Simulation summary

According to MACE-MPA-0 (machine-learned potential), Pb4Te3Se [Pm-3m] has an atomic volume of 34.3 Å³/atom.
At the DFT (LDA) level, PdSiC [F-43m] shows an atomic volume of 12.8 Å³/atom.
According to DFT (r2SCAN), tetragonal ordered Mg$_{0.5}$Cd$_{0.5}$S [P4/mmm, #123] has an atomic volume of 19.1 Å³/atom.
At the PBE+U level, monoclinic AgCu$_{2}$VO$_{4}$ [C2/c, #15] shows an atomic volume of 13.8 Å³/atom.
According to CHGNet 0.3.0 (machine-learned potential), tetragonal InGa$_{2}$As$_{3}$ [I$\bar{4}$m2, #119] (+1.6% isotropic strain within the (001) plane) has an atomic volume of 25.9 Å³/atom.
According to MACE-MPA-0 (machine-learned potential), In3AlN4 [R-3m] has an atomic volume of 11.8 Å³/atom.
According to SevenNet-l3i5 (machine-learned potential), orthorhombic Ru$_{2}$Si [Pnma, #62] has an atomic volume of 13.3 Å³/atom.
At the rev-vdW-DF2 level, trigonal PtSeS [P3m1, #156] (+1.5% isotropic strain within the (0001) plane) shows an atomic volume of 19.4 Å³/atom.
At the PET-MAD-S 1.6 (machine-learned potential) level, cubic Au$_{3}$In [Pm$\bar{3}$m, #221] shows an atomic volume of 18.6 Å³/atom. Measurements on Au3In (Pmmn) find a volume of 17.98 Å³/atom (diffraction).
At the DFT (r2SCAN) level, orthorhombic ZrTaNbN$_{3}$ [Imm2, #44] shows an atomic volume of 11.2 Å³/atom.
At the DFT-PBE level, tetragonal NbWCr$_{2}$N$_{2}$ [P4mm, #99] shows an atomic volume of 11.0 Å³/atom.
At the PBE+D3(BJ) level, trigonal ordered TiSeS$_{0.5}$Te$_{0.5}$ [P3m1, #156] (8 GPa) shows an atomic volume of 18.8 Å³/atom.
According to MACE-MPA-0 (machine-learned potential), monoclinic CoNi$_{3}$GeSi$_{3}$ [Pm, #6] has an atomic volume of 12.3 Å³/atom.
According to MACE-MPA-0 (machine-learned potential), monoclinic Ni$_{3}$Sn$_{2}$Bi$_{2}$ [Cm, #8] has an atomic volume of 19.9 Å³/atom.
According to rSCAN, h-scandium mononitride has an atomic volume of 13.4 Å³/atom. When ScN (Fm-3m) is measured, the volume is 10.94 Å³/atom (diffraction).
According to vdW-DF-C09, t-hafnium dioxide has an atomic volume of 10.9 Å³/atom. Experimentally, HfO2 (P21/c) has a volume of 11.53 Å³/atom (diffraction).
According to SevenNet-0 (machine-learned potential), rhombohedral zinc germanium diarsenide (ZnGeAs$_{2}$) [R3m, #160] has an atomic volume of 23.7 Å³/atom. Experimentally, ZnGeAs2 (I-42d) has a volume of 22.40 Å³/atom (diffraction).
At the DFT-PBE level, orthorhombic dinickel germanide shows an atomic volume of 12.0 Å³/atom.
At the DFT (r2SCAN) level, tetragonal ordered Hg$_{0.25}$Zn$_{0.75}$S [P$\bar{4}$m2, #115] (-1.2% isotropic strain within the (001) plane) shows an atomic volume of 20.8 Å³/atom.
According to DFT (LDA), rhombohedral ordered Zr$_{0.5}$Ti$_{0.5}$N [R$\bar{3}$m, #166] has an atomic volume of 10.4 Å³/atom.
According to EAM (force field), tetragonal Fe$_{13}$Co$_{3}$ [P4/mmm, #123] (+3% isotropic strain within the (001) plane) has an atomic volume of 11.8 Å³/atom.
According to DFT (LDA), monoclinic niobium oxydiiodide (NbOI$_{2}$) [C2, #5] (remark: doubtful) has an atomic volume of 25.8 Å³/atom.
According to DFT-PBEsol, cubic MgPtAgGa [F$\bar{4}$3m, #216] (4 GPa) has an atomic volume of 15.4 Å³/atom.
According to MACE-MPA-0 (machine-learned potential), tetragonal Ag$_{2}$PbGeSe$_{4}$ [I$\bar{4}$, #82] (under uniaxial strain of +1% in the [110] direction) has an atomic volume of 29.9 Å³/atom.
According to DFT-PBEsol, trigonal TaHfN$_{2}$ [P3m1, #156] has an atomic volume of 13.6 Å³/atom.
At the MACE-MPA-0 (machine-learned potential) level, cubic PbInO$_{3}$ [Pm$\bar{3}$m, #221] shows an atomic volume of 14.9 Å³/atom.
According to DFT-PBEsol, monoclinic TaHf$_{3}$Si$_{3}$Ge [Pm, #6] has an atomic volume of 16.5 Å³/atom.
At the CHGNet 0.3.0 (machine-learned potential) level, molybdenum (Mo) (6 GPa) shows an atomic volume of 15.6 Å³/atom. In experiments on Mo (Im-3m) at ambient pressure, the volume is 15.59 Å³/atom (diffraction).
According to DFT-PBEsol, 413 MAX phase Ti$_{4}$AlN$_{3}$ (-1% isotropic strain within the (0001) plane) has an atomic volume of 10.9 Å³/atom. Experimentally, unstrained Ti4AlN3 (P63/mmc) has a volume of 11.33 Å³/atom (diffraction).
At the SevenNet-0 (machine-learned potential) level, orthorhombic ordered In$_{1.5}$Al$_{0.5}$TlSb$_{3}$ [C222, #21] shows an atomic volume of 36.4 Å³/atom.
According to r²SCAN+rVV10, gallium(III) nitride (GaN) (1.5 GPa) has an atomic volume of 11.2 Å³/atom. Experimentally, GaN (P63mc) at ambient pressure has a volume of 11.52 Å³/atom (diffraction).
According to DFT-PBEsol, cubic yttrium platinum antimonide (YPtSb) [F$\bar{4}$3m, #216] (-1% isotropic strain within the (001) plane) has an atomic volume of 22.9 Å³/atom. Measurements on unstrained YPtSb (F-43m) find a volume of 23.05 Å³/atom (diffraction).